First-principles data

| crystal | space group | system | method | remark | result | expt. |
|---|---|---|---|---|---|---|
| Br2H4MnO2 | C2/m | - | DD-RSH-CAM | not the ground state | calculated widest gap near the Fermi level 6.360 eV; calculated gap between filled and empty levels 6.360 eV; largest spin moment on one atom 4.469 μB | - |
| ScNiC2 | P4/nmm | (100) surface, 6.7 Å film | SG4 | - | work function 3.7 eV | - |
| Cu9Zn2Ge | P4/mmm | neutral Zn-on-Ge antisite, 48-atom cell | r2SCAN meta-GGA | - | density of states within about 0.4 eV of the Fermi level 0.289 states/eV per atom | - |
| Ag6Ni3Sb2 | C2/m | - | r2SCAN meta-GGA | doubtful: it includes the strain energy of another functional's geometry | formation energy 0.2 eV per atom | - |
| ordered Hg0.5Zn0.5Se | Pmn2_1 | v_Se^0 (next to 3 Hg and 1 Zn), 32-atom cell, chemical potentials of the pure elements | HSE06 hybrid DFT | doubtful: it includes the strain energy of another functional's geometry | formation energy 1.7 eV | - |
| Ga5PdSc | P4/mmm | v_Pd^0, 28-atom cell, chemical potentials of the pure elements | r2SCAN meta-GGA | - | formation energy 1.7 eV | - |
| CoPt3 | Pm-3m | - | TASK | - | density of states within about 0.4 eV of the Fermi level 0.952 states/eV per atom; spin polarisation near the Fermi level -39.82 %; largest spin moment on one atom 2.281 μB | ordered moment = 1.64 μB (L1_2 ordered, for Co, bulk, chemically ordered, polarized neutron scattering) |
| Ag5Au4 | I4/mmm | - | DFT (PBEsol) | without LO-TO splitting | highest zone-center phonon 158 cm⁻¹ | - |
| BaAg2 | P6/mmm | (11-20) surface, 14.4 Å film | HSE12 | - | density of states within about 0.2 eV of the Fermi level 0.277 states/eV per atom | - |
| (10-10)-oriented ordered Ba0.5Sr0.5Te surface | R-3m | 8.3 Å thin film | HSE03 | - | electron affinity 3.0 eV | - |
| CuC2NH2Br | P-1 | - | HSE06+D3 | - | volume 14 Å³ per atom | volume = 13.89 Å³/atom (120 K, diffraction) |
| La3P2Rh9 | P-3m1 | - | r2SCAN meta-GGA | - | lattice constant a 6.154 Å; lattice constant c 7.414 Å | - |